At the HSE06 level, neutral antisite Sc on the Zr sublattice in CuSc$_{4}$Zr in #123 (24-atom supercell) shows a density of states N(E) averaged over approximately E$_{F}$ ± 0.4 eV of 0.876 states/eV per atom. At the r2SCAN+SOC level, a neutral N vacancy (next to 5 Ta) in MoN$_{6}$Ta$_{5}$ in #157 (36-atom supercell) shows a density of states N(E) averaged over approximately E$_{F}$ ± 0.4 eV of 0.260 states/eV per atom. According to PBEsol, the neutral Cu interstitial in AcHgIO$_{6}$ in #149 (27-atom supercell) has a calculated electronic gap between occupied and empty levels of 0.000 eV. According to PBEsol, Hf$_{5}$Mn$_{4}$Ru(110) in #123 (8.9 Å thick film) has a density of states N(E) averaged over approximately E$_{F}$ ± 0.2 eV of 1.110 states/eV per atom, a spin polarization near E$_{F}$ of -55.71 % and a largest atomic spin magnetic moment of 2.498 μ_B. According to HSE06, NbCuTe2 in P21/m has a calculated band gap of 0.00 eV. At the LDA level, a substitutional Cd impurity at the Sn site in Ag$_{6}$SbSn in #123 (on 1 of 4 sublattice sites) (remark: doubtful: it includes the strain energy of another functional's geometry) shows a substitutional energy of -0.15 eV. According to r2SCAN, neutral antisite Co on the vanadium sublattice in Co$_{4}$VZr in #216 (24-atom supercell) has a mean outward relaxation of the nearest neighbours around the defect of -0.022 Å and a largest host-atom relaxation distance of 0.063 Å. At the HSEsol level, the (101) surface of CaLa4Y in P4/mmm (10.7 Å film) shows a density of states N(E) averaged over approximately E$_{F}$ ± 0.2 eV of 1.163 states/eV per atom. At the HSE06 level, Mo$_{5}$Ta$_{2}$W in #69 shows a density of states N(E) averaged over approximately E$_{F}$ ± 0.4 eV of 0.380 states/eV per atom. According to r2SCAN, a substitutional Ge impurity at the P site in Al$_{2}$BiP in #122 (on 1 of 8 sublattice sites) has an a-axis length of 5.906 Å, a cell parameter along the c axis of 11.85 Å, a mean distance between the dopant and its 4 nearest neighbours of 2.480 Å and a relative change in mean atomic volume of 0.999 %. According to PBEsol+DMFT, the (11-20) surface of Cr2GaC in R-3m (7.1 Å film) has a highest long-lived on-site d-electron moment in the paramagnetic (PM) phase of 2.571 μ_B and a max. instantaneous d moment of 3.047 μ_B. At the PBEsol+D3(BJ) level, Al$_{5}$InRb$_{4}$ in #44 (remark: doubtful: it includes the strain energy of another functional's geometry) shows a mixing energy relative to Rb$_{2}$In$_{3}$ and Rb$_{2}$Al$_{3}$ in the I4/mmm structure of 11.82 meV per atom. At the MS-PBEl level, CrPd5P in P4/mmm shows a density of states N(E) averaged over approximately E$_{F}$ ± 0.4 eV of 0.600 states/eV per atom, a spin polarization near E$_{F}$ of 67.94 % and a largest atomic spin magnetic moment of 3.382 μ_B. At the PBEsol level, Au$_{3}$Si$_{2}$Sr in #12 shows a Debye temperature from elastic constants of 211.7 K. According to MS-B86bl, a neutral O vacancy in Al$_{2}$BaLaO$_{6}$ in #225 (40-atom supercell) has a density of states N(E) averaged over approximately E$_{F}$ ± 0.4 eV of 0.492 states/eV per atom. According to HSE06, Au$_{3}$La$_{2}$Pd$_{2}$ in #12 has a density of states N(E) averaged over approximately E$_{F}$ ± 0.4 eV of 0.384 states/eV per atom. At the MGGAC level, Re substituting for Ni in NiO in R-3m (1 in 14) (remark: doubtful: the run may have ended in a false, metastable or unconverged electronic or spin state) shows a net spin magnetization integrated over the cell of 0.206 μ_B. According to HISS, the (110) surface of MgNb2Rh3 in P4/mmm (6.2 Å film) has a work function Φ of 4.49 eV. At the HSE06 level, the (010) surface of HfTiV2O8 in Cmmm (9.9 Å film) (remark: doubtful) shows an E$_{vac}$ − E$_{CBM}$ of 5.80 eV. According to r2SCAN+rVV10, GeMn(10$\bar{1}$0) in #191 (11.6 Å thick film) has a density of states N(E) averaged over approximately E$_{F}$ ± 0.2 eV of 0.441 states/eV per atom, a spin polarization near E$_{F}$ of -5.62 % and a largest atomic spin magnetic moment of 3.149 μ_B. According to PBEsol, GePt$_{5}$ in #12 has a formation enthalpy of -0.21 eV per atom. According to PBEsol, a neutral Ca-on-Pd antisite in Ca2Pd6Sn in P-3 (27-atom cell, from the pure elements) has a formation energy of 0.04 eV. At the r2SCAN+rVV10 level, CoFe$_{5}$Ni$_{4}$(110) in #83 (7.9 Å thick film) shows a density of states N(E) averaged over approximately E$_{F}$ ± 0.2 eV of 0.778 states/eV per atom, a spin polarization near E$_{F}$ of -57.92 % and a largest atomic spin magnetic moment of 3.252 μ_B. At the PBEsol level, a substitutional Ge impurity at the Cd site in sphalerite-type CdTe (on 1 of 16 sublattice sites) shows a calculated largest energy gap near the Fermi level of 0.645 eV and a calculated electronic gap between occupied and empty levels of 0.645 eV. Experimentally, undoped CdTe (F-43m) has a band gap of 1.51 eV (single crystal, 300 K, optical absorption).